We ran PBE on C15 Cu$_{2}$Mg and found that its atomic volume is 14.6 A^3/atom. When it is measured, the volume is 14.42 Å³/atom (diffraction).
We ran r2SCAN on kagome metal Bi$_{5}$Ti$_{3}$Cs and found that its atomic volume is 31.6 A^3/atom.
When spinel zinc thiochromite (Fd-3m) is calculated with r2SCAN+rVV10, the atomic volume is 17.7 A^3/atom. In the lab, it shows a volume of 17.72 Å³/atom (diffraction).
When K$_{2}$Si$_{4}$O$_{9}$ (potassium tetrasilicate) (P6$_{3}$/m) is calculated with revPBE, the atomic volume is 12.9 A^3/atom. As measured, K2Si4O9 (P63/m) has a volume of 12.00 Å³/atom (diffraction).